When monoclinic TiHf2Ba3P6 in C2/m is calculated with r2SCAN, the volume is 24 Å³ per atom.

We ran PBEsol on RbCa2Cl5 in Immm (at 6 GPa) and found that its volume is 23 Å³ per atom.

We ran r2SCAN on trigonal Ti3VC2Sn2 in P3m1 and found that its volume is 15 Å³ per atom.

We ran rev-vdW-DF2 on Rb2PdAsP in P21/m and found that its volume is 30 Å³ per atom.

When tetragonal PtIr in P4/mmm is calculated with PET-OMat-S (machine-learned potential), the volume is 15 Å³ per atom.

When triclinic GaInAg2SeTe3 in P1 (4 GPa) is calculated with r2SCAN (remark: doubtful: this method may have relaxed the cell to another structure than the given one), the volume is 28 Å³ per atom.

We ran PBEsol on trigonal TiZrHfBa3O9 in P3m1 (-1% equibiaxial strain in (0001)) and found that its volume is 14 Å³ per atom.

When ZnCu in P-6m2 is calculated with CHGNet 0.3.0 (machine-learned potential), the volume is 13 Å³ per atom. Measurements on ZnCu (Pm-3m) find a volume of 12.77 Å³/atom (diffraction).

We ran rVV10 on trigonal Sn2SSe2Te in P3m1 and found that its volume is 28 Å³ per atom.

When tetragonal ZnMoTa2 in P4/mmm is calculated with r2SCAN, the volume is 16 Å³ per atom.

When Ca2PtRh3 in R-3m is calculated with r2SCAN, the volume is 18 Å³ per atom.

We ran rev-vdW-DF2 on monoclinic PtSr4 in P2/m and found that its volume is 45 Å³ per atom.

We ran r2SCAN+SOC on trigonal Al5Ag in P-3m1 and found that its volume is 16 Å³ per atom.

When monoclinic Pt2NiB3 in C2/m is calculated with PBEsol, the volume is 10 Å³ per atom.

When trigonal Al2TiSi2 in P-3m1 is calculated with PET-MAD-S 1.6 (machine-learned potential), the volume is 17 Å³ per atom.

When A15 InNb3 is calculated with r2SCAN, the volume is 19 Å³ per atom. As measured, InNb3 (Pm-3n) has a volume of 18.64 Å³/atom (diffraction).

We ran rev-vdW-DF2 on trigonal ScNaS2 in P-3m1 and found that its volume is 20 Å³ per atom.

We ran SevenNet-0 (machine-learned potential) on rhombohedral IrTi3Ta2 in R-3m and found that its volume is 17 Å³ per atom.

When BeTe in F-43m (-1.2% biaxial strain in the (110) plane) is calculated with PET-OMAD-S (machine-learned potential), the volume is 22 Å³ per atom.

When monoclinic AuAg2RbS2 in C2/m (+1.6% equibiaxial strain in (010)) is calculated with optB88-vdW (remark: doubtful: it relaxed to a cell whose proportions differ from the given one's by over 8%), the volume is 28 Å³ per atom.

When tetragonal Al4InP5 in I-4 is calculated with SevenNet-l3i5 (machine-learned potential), the volume is 22 Å³ per atom.

We ran r2SCAN on ScInN2 in R3m (+1.5% uniaxial strain along [0001]) and found that its volume is 15 Å³ per atom.

We ran HSE06 on rhombohedral Zn2PdBa in R-3m and found that its volume is 25 Å³ per atom.

We ran rVV10 on trigonal ZrSSe in P-3m1 and found that its volume is 25 Å³ per atom.

We ran r2SCAN on orthorhombic Zn3CaSeTeS2 in Pmm2 and found that its volume is 25 Å³ per atom.

When InS in Pnnm is calculated with SCAN+rVV10, the volume is 24 Å³ per atom. When it is measured, the volume is 23.29 Å³/atom (diffraction).

When tetragonal Au2NiMo in P4mm is calculated with PET-OMat-S (machine-learned potential), the volume is 15 Å³ per atom.

When monoclinic CaSr3Ba2O6 in C2/m is calculated with r2SCAN, the volume is 18 Å³ per atom.

We ran PBEsol on tetragonal In2CuAgSe4 in I-4 (4 GPa) and found that its volume is 24 Å³ per atom.

When TlSe-type GaInTe2 (2 GPa) is calculated with PBEsol, the volume is 27 Å³ per atom.

We ran r2SCAN+rVV10 on Pb5C4Ge in I-4 and found that its volume is 21 Å³ per atom.

When BaCaAs2 in P-6m2 (-2% uniaxial strain along [1-100]) is calculated with HSEsol+SOC, the volume is 30 Å³ per atom.